First-principles data

SevenNet-0 (machine-learned potential) predicts that Y4Ni4Ga [C2/m] has an average volume per atom of 19.4 Å3/atom.
PBEsol+D3(BJ) gives LaBr3 [P6_3/mmc] an average volume per atom of 27.3 Å3/atom. In experiments on LaBr3 (P63/m), the volume is 30.98 Å³/atom (diffraction).
PET-OMat-S (machine-learned potential) gives CdPb4S3Se2 [I4/mmm] (-2.4% uniaxial strain along [001]) an average volume per atom of 26.9 Å3/atom.
PBEsol gives CoPt2Ni9 [P-3m1] an average volume per atom of 11.3 Å3/atom.
PET-OMat-S (machine-learned potential) gives CoRhCaP2 [I-4m2] (at 12 GPa) an average volume per atom of 13.9 Å3/atom.
PBEsol gives CoPtFe3Mn [Pmm2] (remark: doubtful) an average volume per atom of 11.6 Å3/atom.
r2SCAN+D3(BJ)-ATM gives AgSbS16F6 [C2/c] (at 2 GPa) an average volume per atom of 19.5 Å3/atom. In the lab, AgSbS16F6 (C2/c) at ambient pressure shows a volume of 21.92 Å³/atom (diffraction).
SevenNet-l3i5 (machine-learned potential) predicts that AlTaNi2 [P4/mmm] has an average volume per atom of 13.2 Å3/atom.
PET-OMat-S (machine-learned potential) gives MnCo [P-3m1] an average volume per atom of 11.8 Å3/atom.
GAM gives VNi5 [C2/m] an average volume per atom of 11.1 Å3/atom.
r2SCAN predicts that Fe2CoAlC [P4/mmm] (at 6 GPa) (remark: doubtful) has an average volume per atom of 10.5 Å3/atom.
PET-OMat-S (machine-learned potential) predicts that NiMgO2 [Pmmm] has an average volume per atom of 9.5 Å3/atom.
LDA predicts that Cu3Ti2 [I4/mmm] (remark: doubtful) has an average volume per atom of 12.9 Å3/atom. As measured, it has a volume of 13.77 Å³/atom (diffraction).
r2SCAN predicts that TaHfO4 [P4/nmm] has an average volume per atom of 10.5 Å3/atom.
MS0 gives AlIn3As2Sb2 [P3m1] an average volume per atom of 30.2 Å3/atom.
MACE-MPA-0 (machine-learned potential) gives Sr2B2O5 [Immm] an average volume per atom of 16.1 Å3/atom. In the lab, Sr2B2O5 (P21/c) shows a volume of 13.56 Å³/atom (diffraction).
BEEF-vdW gives Sn2RbTlO3 [R-3m] an average volume per atom of 24.5 Å3/atom.
r2SCAN gives In3S4 [Fd-3m] (+2% biaxial strain in the (001) plane) an average volume per atom of 24.3 Å3/atom. As measured, unstrained In3S4 (Fd-3m) has a volume of 22.02 Å³/atom (diffraction).
HSE06+D3 gives TeI4 [I41/amd] (+1.2% biaxial strain in the (001) plane) an average volume per atom of 45.5 Å3/atom.
r2SCAN gives ZnHgSeTe [P-4m2] an average volume per atom of 28.9 Å3/atom.
PBEsol predicts that Pd4Pt2Cu2Co [Imm2] has an average volume per atom of 13.6 Å3/atom.
SOGGA gives PdCuSn [P4/nmm] an average volume per atom of 16.2 Å3/atom.
HSE06+D3 gives GeF4 [C2/c] an average volume per atom of 15.7 Å3/atom. As measured, GeF4 (I-43m) has a volume of 16.50 Å³/atom (diffraction).
r2SCAN gives GaNi2BiO6 [R3] an average volume per atom of 10.6 Å3/atom.
PBEsol gives Nb2Li2SeTe3 [P3m1] (at 4 GPa) an average volume per atom of 19.7 Å3/atom.
HISS predicts that PdNb2S4 [C2/m] has an average volume per atom of 17.7 Å3/atom.
rev-vdW-DF2 gives Ga3In3S2Te4 [Cm] an average volume per atom of 30.8 Å3/atom.
HISS gives Pt6ZnMg [Fm-3m] (-0.8% biaxial strain in the (111) plane) an average volume per atom of 14.6 Å3/atom.
r2SCAN+SOC predicts that Ag5ScAs [P4/mmm] (+2% biaxial strain in the (001) plane) has an average volume per atom of 19.5 Å3/atom.
rVV10 gives C6H14S5 [C2] (at 3 GPa) an average volume per atom of 9.8 Å3/atom.
r2SCAN+rVV10+SOC predicts that Al2Te2ClBr [Cm] has an average volume per atom of 31.9 Å3/atom.
PBEsol gives Fe2WV3 [P4/mmm] an average volume per atom of 12.6 Å3/atom.